First-principles data

With HSE06, we obtain for Pt2NiGe [Fmmm] a calculated band gap Eg of 0.0 eV. Calculations on TiNiCuSi2 [I-4m2] with HSE06 yield a calculated band gap Eg of 0.0 eV. Calculations on NbW4Mo [C2/m] (under an applied pressure of 4 GPa) with HSE06 yield a calculated band gap Eg of 0.0 eV. Calculations on HfTeS4 [C2/m] with rVV10 yield a calculated band gap Eg of 0.9 eV. Calculations on La2W4SiGe3C2 [I4mm] (-0.8% uniaxial strain along [110]) with HSE06 yield a calculated band gap Eg of 0.0 eV. Calculations on Hf2SnS5Se [P3m1] with rVV10 yield a calculated band gap Eg of 0.5 eV. With HSE12s, we obtain for HfRhPtIn [I-4m2] a calculated band gap Eg of 0.0 eV. Calculations on ScAu2AgGa2 [P-3m1] with PBEsol yield a calculated band gap Eg of 0.0 eV. With SCAN, we obtain for KCaI3 [Cmcm] a calculated band gap Eg of 4.1 eV. With HSE06, we obtain for Mo2Ga [I4/mmm] a calculated band gap Eg of 0.0 eV. Calculations on AgLiHgSiS4 [I-4] with HSE06 yield a calculated band gap Eg of 2.2 eV. With HSE06, we obtain for TaN [P6_3/mmc] a calculated band gap Eg of 0.0 eV. In the lab, TaN (ε, hexagonal B35) shows a band gap of 0 eV (a metal, no gap). Calculations on Ag3P11 [Cm] with HSE06 yield a calculated band gap Eg of 1.5 eV. Calculations on LaY2Ga [P4/mmm] with PBEsol yield a calculated band gap Eg of 0.0 eV. Calculations on CdI2-type SnSe2 (-1% [0001] uniaxial strain) with HSE06+D3(BJ) yield a calculated band gap Eg of 1.3 eV. In the lab, unstrained SnSe2 (1T layered hexagonal (trigonal), P-3m1) shows a band gap of 1.21 eV (77.6 K, scanning tunneling spectroscopy). With PBEsol, we obtain for PbCd4S3Se2 [C2/m] a calculated band gap Eg of 0.2 eV.